Simulation summary

Experiment gives bulk GeBi2Te4 (R-3m) a band gap of 0.2 eV (0 K). According to HSE06, a two-dimensional structure of GeBi2Te4 (R-3m) (1 layer) has a computed E_g^dir of 1.474 eV.
Measurements on BN (hexagonal (layered), P63/mmc) find a smallest direct gap of 6.42 eV (film, 300 K, photocurrent excitation spectroscopy). According to HSE06@PBE, the (110) surface of BN (F-43m) (9.0 Å film) has a computed E_g^dir of 4.241 eV.
At the HSE06@PBE level, the (100) surface of Li3SbO4 (I4/mmm) (10.4 Å film) shows a computed E_g^dir of 3.588 eV.
At the HSE03 level, the (111) surface of cesium tin(IV) iodide (Fm-3m) (20.0 Å film) shows a computed E_g^dir of 0.766 eV.
At the HSE06@PBE level, the (010) surface of PbGeSSe (Pmn21) (11.5 Å film) shows a computed E_g^dir of 1.163 eV.
According to PBE0@PBE, hexagonal lanthanum oxysulfide has a computed E_g^dir of 5.525 eV.
At the PBEsol level, MgAgAs-type LuNiSb shows a computed E_g^dir of 1.225 eV.
At the HSE06 level, the (11-20) surface of GaAlNP (P3m1) (5.2 Å film) shows a computed E_g^dir of 2.492 eV.
In experiments on MgSiP2 (I-42d), the band gap is 2.03 eV (chalcopyrite). According to HSE06@PBE, chalcopyrite magnesium silicon phosphide has a computed E_g^dir of 1.934 eV.
In experiments on Al0.2Ga0.8As (alloy, F-43m), the band gap is 1.76 eV (film, low temperature, -400 mV bias, photocurrent onset). At the HSE06@PBE level, the (100) surface of Ga4AlAs5 (Imm2) (4.0 Å film) (remark: doubtful: the k-points may have missed a band edge, or a crossing of bands) shows a computed E_g^dir of 2.263 eV.
According to HSE06@PBE, the (110) surface of Na2HgO2 (I4/mmm) (4.9 Å film) has a computed E_g^dir of 3.550 eV.
According to HSE06, the (010) surface of ordered AlP0.75As0.25 (Cm) (3.9 Å film) has a computed E_g^dir of 3.030 eV.